{"compound": "BeMg3O4 (beryllium magnesium oxide)", "space_group": "P3m1, #156", "method": "SevenNet-l3i5 (machine-learned potential)", "volume [Å³ per atom]": 11}
{"compound": "fcc aluminum", "system": "at a pressure of 6 GPa", "method": "r2SCAN+D4", "volume [Å³ per atom]": 15, "measured": "Al (Fm-3m) at ambient pressure: volume = 16.60 Å³/atom (diffraction)"}
{"compound": "PdNiSi4 (palladium nickel silicide)", "space_group": "R-3m, #166", "method": "PET-OMat-S (machine-learned potential)", "volume [Å³ per atom]": 15}
{"compound": "rock-salt GeSe", "space_group": "Fm-3m", "system": "at 1 GPa", "method": "GGA-PBEsol", "volume [Å³ per atom]": 21, "measured": "GeSe (Pnma) at ambient pressure: volume = 22.57 Å³/atom (diffraction)"}
{"compound": "InAg7O4 (indium silver oxide)", "space_group": "C2/m, #12", "method": "GGA-PBEsol", "volume [Å³ per atom]": 18}
{"compound": "Mo", "space_group": "Im-3m", "method": "MS2", "volume [Å³ per atom]": 16, "measured": "volume = 15.58 Å³/atom (diffraction)"}
{"compound": "Hg5Se2Te3", "space_group": "I-4m2", "method": "RPBE", "volume [Å³ per atom]": 36}
{"compound": "fcc platinum", "system": "at a pressure of 8 GPa", "method": "PET-OMAD-S (machine-learned potential)", "volume [Å³ per atom]": 15, "measured": "Pt (Fm-3m) at ambient pressure: volume = 15.08 Å³/atom (diffraction)"}
{"compound": "GeSi2O6", "space_group": "C222, #21", "system": "+1% (001) biaxial strain", "method": "PET-OMat-S (machine-learned potential)", "volume [Å³ per atom]": 15}
{"compound": "IrCu", "space_group": "Pm-3m", "method": "PET-OMAD-S (machine-learned potential)", "volume [Å³ per atom]": 13}
{"compound": "RbInS2 (rubidium indium sulfide)", "space_group": "I-42d, #122", "method": "PET-OMAD-S (machine-learned potential)", "volume [Å³ per atom]": 30, "measured": "RbInS2 (C2/c): volume = 29.33 Å³/atom (diffraction)"}
{"compound": "Chevrel-phase Mo6TlS8", "method": "GFN1-xTB (tight binding)", "volume [Å³ per atom]": 20}
{"compound": "Cs2PtCl3F3", "space_group": "Fmm2, #42", "method": "optB88-vdW", "volume [Å³ per atom]": 25}
{"compound": "bismuth antimonide", "space_group": "P2/m, #10", "method": "GGA-PBEsol", "volume [Å³ per atom]": 32}
{"compound": "ordered Hf1.5Zr0.5N", "space_group": "Amm2, #38", "system": "at a pressure of 10 GPa", "method": "PET-OMat-S (machine-learned potential)", "volume [Å³ per atom]": 15}
{"compound": "Nb3AsP2", "space_group": "C2, #5", "system": "-0.8% (001) biaxial strain", "method": "GGA-PBEsol", "volume [Å³ per atom]": 16}